At the rSCAN level, Li3P in Fm-3m shows a me* of 0.43 m0.

At the DFT (PBE) level, purple plague (AuAl2) in Fm-3m, no. 225 shows a volume per atom of 18.6 Å^3/atom. Experimentally, it has a volume of 18.00 Å³/atom (diffraction).